Simulation summary

Compound  Space group  System  measured  Method  Remark  Result
Mg₂ZnO₃  P-3m1, No. 164  -1.2% biaxial strain parallel to (0001)  -  rigid-ion Morse (force field)  -  strain energy per atom 3.139 meV per atom; average in-plane stress (σxx + σyy)/2 (tensile > 0) -4.565 GPa
Ruddlesden-Popper barium orthostannate  -  +1.5% biaxial strain parallel to (001)  unstrained Ba2SnO4 (I4/mmm): volume 16.17 Å³/atom (diffraction)  PET-OMat-S (machine-learned potential)  -  volume per atom 17.4 Å3/atom
10H-silicon carbide  P3m1, No. 156  uniaxially strained by +1% along [1-100]  -  r2SCAN  -  average Poisson strain -0.131 %
Co₂NiSi₂  P-4c2, No. 116  -  -  PBE  -  maximum spin magnetic moment on a single atom 0.450 μB
HfTi₃Si₄  Pmn2₁, No. 31  ε_biax = -1.5% in the (001) plane, all other strains zero  -  LDA  -  mean nearest-neighbour distance 2.446 Å; min. Si–1NN distance 2.361 Å; maximum first-shell bond length around silicon 2.852 Å
MgZn₂O₃  Cmc2₁, No. 36  -  -  rigid-ion Morse (force field)  -  volume per atom 11.8 Å3/atom
SnWO₅  Pm, No. 6  -  -  HSE06@PBE  -  computed lowest direct band-gap energy E_dir 2.689 eV
ZrNiGeSi  Pmn21  -  -  LAK  doubtful: it includes the strain energy of another functional's geometry  heat of formation -0.38 eV atom⁻¹
WMoSe₄  P-6m2, No. 187  -  -  PBEsol+D3(BJ)  -  total (electronic + ionic) dielectric constant 15.0
Al₆NP₃Sb₂  P3m1, No. 156  at 3 GPa  -  PBE  -  computed bandgap energy 0.00 eV
Co₂NiSn₂S₂  C2/m, No. 12  -  -  PBE  -  unit cell dimension a 9.312 Å; lattice constant b 5.468 Å; c lattice constant 5.437 Å; density 7.030 g/cm^3; mean nearest-neighbour distance 2.329 Å; interaxial angle β in the conventional cell 125.3 deg
Hf₂Ti₂C₃N  R3m, No. 160  at 6 GPa  -  MACE-MPA-0 (machine-learned potential)  -  volume per atom 11.0 Å3/atom